Calculated properties

compound	space group	case	theory	remark	result	experimental value
Si2GeSn	Pmm2	+3% biaxial strain in the (001) plane	PET-OMAD-S (machine-learned potential)	without LO-TO splitting	highest Γ-point phonon frequency 426 1/cm	-
β-O3W	Pbcn, orthorhombic	-	r²SCAN+SOC	doubtful: the result may have an error that comes from the set-up or the analysis	harmonic mean of the directional hole effective masses 1.942 m_e	-
Sc2CoAlO6	R3	-	mBEEF	doubtful: it includes the strain energy of another functional's geometry	formation energy per atom -3.04 eV/atom	-
Cd3LaZr2	P4/mmm	-	DFT (PBEsol)	-	bulk modulus K 79 GPa	-
tetragonal AgAl3Mn2	P4/mmm, tetragonal	-3% uniaxial deformation along [001]	PET-OMat-S (machine-learned potential)	-	E_strain 3.374 meV per atom; uniaxial stress (tension positive) -1.797 GPa	-
C13H16Ru	P-1	at 8 GPa	rev-vdW-DF2	-	atomic volume 6.6 Å³ per atom	C13H16Ru (P-1) at ambient pressure: volume = 8.54 Å³/atom (100 K, diffraction)
trigonal AlFe2	P-3m1, trigonal	-	DFT (PBEsol)	-	net magnetic moment μ 1.38 μ_B/atom	-
Zr3Mo5	Im-3m	-	hybrid DFT (HSE06)	doubtful: it includes the strain energy of another functional's geometry	formation energy per atom 0.15 eV/atom	-
trigonal Al3As2Ga3Sb4	P3m1, trigonal	-	DFT (r2SCAN)	-	elastic tensor component C44 27.88 GPa; Hill-averaged Poisson ratio 0.256; Vickers hardness (empirical model) 5.111 GPa; longitudinal acoustic velocity (polycrystalline average) 4.676 km s⁻¹; aggregate shear-wave velocity V_S 2.680 km s⁻¹; Debye temperature Θ_D from the average sound velocity 294.7 K	-
SmAgPb	P63mc	+1.5% shear strain between [1-100] and [0001]	DFT (PBEsol)	-	net magnetic moment μ 1.91 μ_B/atom	-
bcc Cu	-	2 GPa	hybrid DFT (HSE06)	-	electronic DOS in a window of about ±0.2 eV centered on the Fermi energy 0.244 states/eV per atom; average electron speed at the Fermi level 13.99 10⁵ m/s; elastic tensor component C11 129.8 GPa; elastic tensor component C12 139.3 GPa; elastic tensor component C44 94.28 GPa	-
Ni2CuSn4	R-3m	-	DFT (PBEsol)	-	bulk modulus K 102 GPa	-